HSE06@PBE predicts that Al₃Ga₃AsP₅ (space group No. 1) has a calculated band-gap energy of 2.23 eV.

In experiments on SnO2 (phase not stated), the band gap is 3.5 eV (before swift heavy ion irradiation). HSE03 gives SnO2 (space group P3221) a calculated band-gap energy of 3.08 eV.

As measured, unstrained TiZrBa2O6 (alloy, Pm-3m) has a band gap of 3.3 eV (diffuse reflectance). PBE predicts that TiZrBa₂O₆ (space group No. 123) (uniaxial strain ∥ [001]: +1.6%, transverse dimensions constant) has a calculated band-gap energy of 2.19 eV.

PBEsol gives NiIr₂TaSi₄ (space group No. 6) a calculated band-gap energy of 0.00 eV.

r²SCAN+rVV10 predicts that BaCaTi2O6 (space group Amm2) has a calculated band-gap energy of 2.39 eV.

PW91 gives MnCrSeTe (space group No. 156) (keeping the CrFeSeTe lattice) a calculated band-gap energy of 0.00 eV.

PBEsol predicts that CuNiV₂Sc₂ (space group No. 123) has a calculated band-gap energy of 0.00 eV.

LDA gives a free-standing 2D crystal of InBiSeTe₂ a calculated band-gap energy of 0.39 eV.